First-principles data

With r²SCAN+rVV10, we obtain for As2BaMn2 [I4/mmm] an a of 4.138 Å and a cell length c of 13.383 Å. Experiment gives it a = 4.169, c = 13.473 Å (tetragonal ThCr2Si2-type, single crystal, 293 K, single-crystal x-ray diffraction).
Calculations on Ba2In2Se5 [Pbca] with optB88-vdW yield a cell volume per atom of 31.3 Å³ per atom. When it is measured, the volume is 30.57 Å³/atom (diffraction).
Calculations on InSb2Se4Br [C2/m] with DFT-PBE yield an a of 21.611 Å, a lattice parameter b of 4.061 Å and a beta of 120.50 degrees. Experiment gives it a = 20.772, b = 4.002, c = 11.939 Å (293 K, X-ray diffraction, on the paper's own axes).
With HSE06, corrected for spin-orbit coupling, we obtain for cubic AgBiBr6Cs2 a calculated band gap of 1.88 eV. In the lab, AgBiBr6Cs2 (Fm-3m) shows a band gap of 2.19 eV (double perovskite).
Calculations on beta-Ag2Te [P21/c] with r²SCANh yield a formation energy per atom of -0.14 eV/atom. When it is measured, the formation enthalpy is -36 kJ/mol (monoclinic, 298 K).
Calculations on L12 Fe3Pt with PET-OMat (a learned potential that was trained on PBE), at its own relaxed structure and not DFT's yield a formation energy per atom of -0.08 eV/atom.
With BEEF-vdW, we obtain for γ-Ge3N4 [Fd-3m] a G_iso of 157 GPa, a polycrystalline elastic modulus E of 376 GPa, an effective isotropic Poisson ratio of 0.194, a stiffness matrix element C11 of 339 GPa, a stiffness matrix element C12 of 138 GPa and a stiffness matrix element C13 of 138 GPa. Experimentally, Ge3N4 (Fd-3m) has a shear modulus of 141 GPa (γ, spinel, nanoindentation).
With r²SCANh, we obtain for cubic CTi a bulk modulus B of 272 GPa. In experiments on it, the bulk modulus is 242 GPa (rock-salt).